1. Y2AsPSe8 (C2): r2SCAN+D3(BJ) calculated band gap Eg 1.1 eV
2. rutile-type ZrO2 (P42/mnm), +3% biaxial strain parallel to (001): PET-MAD-S 1.6 (machine-learned potential) average lattice thermal conductivity at room temperature 12.14 W m-1 K-1, phonon thermal conductivity κph in the plane normal to c at room temperature 9.517 W m-1 K-1, c-axis component of the lattice thermal conductivity tensor at room temperature 17.39 W m-1 K-1, average lattice thermal conductivity of the isotopically pure crystal at room temperature 12.28 W m-1 K-1; vs experiment: unstrained ZrO2 (cubic, Fm-3m): thermal conductivity 2 W/(m K) (ceramic); unstrained ZrO2 (phase not stated): thermal conductivity 2 W/(m K) (ceramic, stabilised)
3. zinc blende ZnTe: WC average volume per atom 28 Å³/atom; vs experiment: volume 28.22 Å³/atom (diffraction)
4. GaSb (Cmc21): r2SCAN meta-GGA average volume per atom 29 Å³/atom
5. CaMg6Y (P-6m2): GGA-PBEsol average volume per atom 25 Å³/atom
6. TaPt2Ni (I-4m2): EAM (force field) (remark: without LO-TO splitting) top zone-centre optical mode 203 cm⁻¹
7. ScNbO4 (C2/c): GGA-PBEsol incompressibility 165 GPa
8. ZrAgAu (I4mm): r2SCAN meta-GGA (remark: without LO-TO splitting) top zone-centre optical mode 192 cm⁻¹
9. ZrPt8 (I4/mmm): GFN1-xTB (tight binding) lowest zone-center optical phonon frequency (negative if imaginary) 70.03 cm⁻¹
10. TiSi2-type TiGe2, -1% biaxial strain parallel to (100): MS-PBEl density of states N(E) averaged over approximately EF ± 0.2 eV 0.337 states/eV per atom, E_strain 3.156 meV per atom, average of the two in-plane principal stresses (tension taken as positive) -3.255 GPa
11. YOs2Si2 (I4/mmm): GGA-PBEsol elastic stiffness coefficient c33 274.8 GPa, elastic stiffness coefficient c44 88.78 GPa, Poisson's ratio from the Hill-averaged bulk and shear moduli 0.291, longitudinal wave velocity of the polycrystalline aggregate 5.345 km/s, isotropic aggregate VS 2.902 km/s, Debye characteristic temperature from elastic data 379.1 K
12. TiZr2Si2 (P4/mbm): PET-MAD-S 1.6 (machine-learned potential) isotropic shear modulus μ (Hill approximation) 88.10 GPa, isotropic Young's modulus in the Voigt–Reuss–Hill (VRH) scheme 212.7 GPa, elastic stiffness coefficient c11 236.7 GPa, elastic stiffness coefficient c12 60.83 GPa, elastic stiffness coefficient c13 76.21 GPa, elastic stiffness coefficient c33 192.8 GPa